DFT results

| Crystal | Symmetry | Case | Functional | Volume [Å3/atom] | experimental value |
|---|---|---|---|---|---|
| La2Au2ZnSn | Pmc2_1, #26 | - | DFT-r2SCAN | 24.7 | - |
| NaTlTc2O8 | I-4, #82 | - | DFT-r2SCAN | 16.0 | - |
| PNH3Br3 | C2/m | - | r²SCAN+D4 | 20.3 | - |
| Li2HgCdO2BrCl | Pmma | - | DFT-PBE | 19.1 | - |
| NaLi4F5 | C2/m, #12 | - | DFT-HSE06 | 9.1 | - |
| CaMn2As2 | I4/mmm, #139 | - | r²SCAN+rVV10 | 20.1 | - |
| EuCo2Si2 | I4/mmm, #139 | - | DFT-PBE | 15.4 | - |
| K2MnPdF6 | P2_1/c, #14 | - | DFT-HSE06 | 15.1 | - |
| In4Se3 | R-3m, #166 | - | DFT-r2SCAN | 31.0 | - |
| Rb2HfBr6 | Fm-3m, #225 | - | DFT-PBE | 36.8 | - |
| AsClF4 | Cmcm, #63 | - | r²SCAN+D4 | 17.4 | - |
| LiAlSiO4 | I-4, #82 | - | DFT-r2SCAN | 11.5 | LiAlSiO4 (Pna21): volume = 11.54 Å³/atom (diffraction) |
| Eu(OH)Cl | P3m1, #156 | - | DFT-PBE | 19.0 | - |
| L21 Co2NbGa | - | - | DFT-r2SCAN | 13.0 | volume = 13.17 Å³/atom (diffraction) |
| TlSr2SbO6 | P2_1/c, #14 | - | DFT-r2SCAN | 14.0 | - |
| Rb2Mg2AsP | P-6m2, #187 | - | r²SCAN+rVV10 | 30.4 | - |
| RbGaRu2O6 | P2_1/m, #11 | NSP calculation | r²SCAN+rVV10 | 15.0 | - |
| Ag2HfF6 | P-3m1 | - | DFT-PBE | 16.2 | - |
| GaPO4 | C2, #5 | - | DFT-r2SCAN | 17.1 | GaPO4 (P3121): volume = 12.60 Å³/atom (173 K, diffraction) |
| Li3NdC | P4mm, #99 | - | r²SCAN+rVV10 | 21.6 | - |
| CsLaO2 | P6_3/mmc, #194 | - | DFT-HSE06 | 21.1 | - |
| Li3TlO2 | P2_1/m, #11 | - | r²SCANh | 12.0 | - |
| NaTlHfF6 | P4/nmm, #129 | - | DFT-r2SCAN | 17.8 | - |
| Ti3B4N | R-3m, #166 | - | DFT-PBE | 8.8 | - |